Crystal  Symmetry  Case  Functional  Remark  Result  experiment
B<sub>2</sub>CSe  P3m1  at the lattice parameters of B<sub>2</sub>CS  rev-vdW-DF2  -  lowest ω<sub>opt</sub>(Γ) (< 0 if imaginary) 172.0 cm-1  -
ordered W<sub>0.375</sub>Mo<sub>0.625</sub>N  P-6m2  -1.5% isotropic strain within the (0001) plane  r²SCAN  -  electronic DOS in a window of about ±0.4 eV centered on the Fermi energy 0.358 states/eV per atom; strain energy 11.59 meV/atom; mean in-plane stress σ<sub>∥</sub> (positive = tensile) -12.25 GPa  -
In2GaAlAs4  Pmm2  -2.4% biaxial strain in the (100) plane  GGA-PBEsol  doubtful: the gap is so narrow that the bands may be inverted  electron effective mass 0.03 m0  -
L12 PdCu<sub>3</sub>  -  -  GGA-PBEsol  -  lowest ω<sub>opt</sub>(Γ) (< 0 if imaginary) 154.3 cm-1  -
GeC  -  sheet, +1.6% uniaxial strain along a shortest lattice vector, other dimensions held  GFN1-xTB (tight binding)  -  theoretical E<sub>g</sub>^dir 2.336 eV  -
ordered Hg<sub>0.625</sub>Zn<sub>0.375</sub>S<sub>0.875</sub>Se<sub>0.125</sub>  P3m1  -0.5% isotropic strain within the (11-20) plane  GGA-PBE  -  lattice parameter a 4.088 Å; c-axis lattice parameter 27.13 Å; calculated density 6.320 g cm⁻³; average distance from each atom to its closest neighbor 2.481 Å; shortest S–neighbor distance in the first coordination shell 2.344 Å; maximum distance from S to its first-shell neighbors 2.577 Å  -
orthorhombic BaF<sub>2</sub>  -  -  rev-vdW-DF2  -  theoretical E<sub>g</sub>^dir 6.939 eV  BaF2 (Fm-3m): smallest direct gap = 11.0 eV (far-UV reflectance)
GeSi<sub>2</sub>  Cm  -  GGA-PBE  -  theoretical E<sub>g</sub>^dir 0.338 eV  -
TaNbCN  P3m1  -2.4% uniaxial strain along [0001]  RPBE  -  theoretical bandgap energy 0.0 eV  -
BaPbTi<sub>2</sub>O<sub>6</sub> (barium lead titanium oxide)  I4/mmm  at the lattice parameters of SrPbTi<sub>2</sub>O<sub>6</sub>  GGA-PBE  -  average distance from each atom to its closest neighbor 2.137 Å; ⟨d<sub>NN</sub>⟩ (Ba site, 12-fold coordination) 2.792 Å  -
bcc Fe  Im-3m  initial structure: BCC  GGA-PBE  -  atomic volume 11 A^3/atom  volume = 11.73 Å³/atom (diffraction)
MgZnO2  P3m1  -  LDA  without LO-TO splitting  highest Γ-point phonon frequency 560 cm-1  -
intermetallic Cu<sub>4</sub>PdNiSn<sub>2</sub>  Pmm2  -3% biaxial (001) strain at constant perpendicular cell length  GGA-PBEsol  -  electronic DOS in a window of about ±0.2 eV centered on the Fermi energy 0.360 states/eV per atom; strain energy 30.03 meV/atom; mean in-plane stress σ<sub>∥</sub> (positive = tensile) -12.29 GPa  -
Pb2TiSnO6  I4/m  -  GGA-PBE  -  atomic volume 13 A^3/atom  -
Pt2Pd3Ge2V3  P3m1  -  PET-OMat-S (machine-learned potential)  -  C11 111.2 GPa; C12 121.2 GPa; C13 109.1 GPa; C33 184.6 GPa; C44 41.54 GPa  -
VNbO<sub>4</sub> (vanadium niobium oxide)  I-4m2  uniaxially strained by -2.25% along [001], zero transverse strain  GGA-PBE  -  net magnetization 0.3 μB/atom  -
YIr<sub>2</sub>Si<sub>2</sub> (yttrium iridium silicide)  I4/mmm  under 6 GPa pressure  SevenNet-0 (machine-learned potential)  -  lowest ω<sub>opt</sub>(Γ) (< 0 if imaginary) 101.2 cm-1  -
CoSe  Cmcm  +1% biaxial strain in the (001) plane  GGA-PBE  -  net magnetization 0.0 μB/atom  -
W<sub>2</sub>MoO<sub>9</sub> (tungsten molybdenum oxide)  Cmmm  +1% isotropic strain within the (010) plane  PET-MAD-S 1.6 (machine-learned potential)  -  strain energy 3.946 meV/atom; mean in-plane stress σ<sub>∥</sub> (positive = tensile) 4.223 GPa  -
CrB  Cmcm  -2% uniaxial strain along [010]  GGA-PBEsol  -  lowest ω<sub>opt</sub>(Γ) (< 0 if imaginary) 292.3 cm-1  -
AlGaP2  P3m1  -2% biaxial strain in the (0001) plane  GGA-PBE  -  lattice parameter a 3.804 Å; c-axis lattice parameter 6.443 Å; calculated density 3.263 g cm⁻³; average distance from each atom to its closest neighbor 2.350 Å; shortest Al–neighbor distance in the first coordination shell 2.348 Å; maximum distance from Al to its first-shell neighbors 2.386 Å  -
alpha-CsCl  Pm-3m  +1.5% biaxial strain in the (001) plane, other dimensions held  GGA-PBEsol  without LO-TO splitting  highest Γ-point phonon frequency 84 cm-1  CsCl (Pm-3m): highest zone-centre phonon = 101 cm⁻¹ (film, far-infrared transmission)
high quartz (SiO<sub>2</sub>)  -  +1.6% biaxial (11-20) strain at constant perpendicular cell length  GGA-PBE  doubtful  m<sub>h</sub>* (harmonic average over directions) 2.916 m0  -
ordered Cd<sub>0.5</sub>Zn<sub>0.5</sub>WO<sub>4</sub>  P2  -1% isotropic strain within the (001) plane  GGA-PBEsol  doubtful  m<sub>h</sub>* (harmonic average over directions) 1.069 m0  -